According to DFT (PBEsol), HfO₄Sn (001) (P2₁/c) (5.4 Å slab) has a computed smallest direct gap of 2.294 eV.
According to HSE06+D4, the (11-20) surface of Ga2In3As5 (R3m) (4.2 Å film) has a computed smallest direct gap of 2.414 eV.
When bulk GaS (P63/mmc) is measured, the smallest direct gap is 2.83 eV (single crystal, 298 K, peak position, possibly excitonic, reflection peak). At the DFT-LDA level, a sheet of β-GaS (P63/mmc) (3 layers) shows a computed smallest direct gap of 2.008 eV.
When bulk InGaP2 (CuPt-ordered, R3m) is measured, the band gap is 1.8 eV (298 K, approximate, spontaneously ordered sample). According to HSE06@PBE, the (11-20) surface of CuPt-ordered InGaP2 (R3m) (7.9 Å film) has a computed smallest direct gap of 1.513 eV.
Experiment gives bulk ClFPb (P4/nmm) a band gap of 5.2 eV (single crystal, reflection spectroscopy). At the DFT-LDA level, ClFPb (11-20) (P6₃/mmc) (8.5 Å slab) shows a computed smallest direct gap of 3.784 eV.
At the rev-vdW-DF2 level, a 2D sheet of CrO₆W (P4/n) (1L) shows a computed smallest direct gap of 0.146 eV.
According to optB86b-vdW, a 2D sheet of PtS₂Se₂Sn (P2/m) (1L) has a computed smallest direct gap of 1.492 eV.
At the HSE06@PBE level, a 2D sheet of S₂Zr (P6₃mc) (thickness of 2 layers) shows a computed smallest direct gap of 2.820 eV.
At the HSE06@PBE level, the (110) surface of HfGeTe4 (Cmc21) (7.7 Å film) shows a computed smallest direct gap of 1.000 eV.
According to DFT (PBEsol), rhombohedral Sb (0001) (R-3m) (3.7 Å slab) has a computed smallest direct gap of 0.928 eV.
According to DFT (PBE), Al₂AsGaN₂ (100) (P2₁) (5.2 Å slab) has a computed smallest direct gap of 1.787 eV.
When bulk CdCl2 (R-3m) is measured, the band gap is 6.4 eV (single crystal, near-normal-incidence reflectance). According to HSE06@PBE, a 2D sheet of CdCl₂ (R-3m) (1L) has a computed smallest direct gap of 5.312 eV.
According to r2SCAN meta-GGA, the (001) surface of Al4GeO8 (C2/m) (22.9 Å film) has a computed smallest direct gap of 2.524 eV.
According to r²SCAN+D3(BJ), ordered InSe₀.₅S₀.₅ (P-3m1) has a computed smallest direct gap of 0.967 eV.
At the DFT (PBE) level, a slab model of the (100) surface of O₂Sn (t ≈ 7 Å, outermost O atoms replaced with S) shows a computed smallest direct gap of 0.324 eV.
According to vdW-DF-cx, ordered WS₁.₅Se₀.₅ (Pm) has a computed smallest direct gap of 1.590 eV.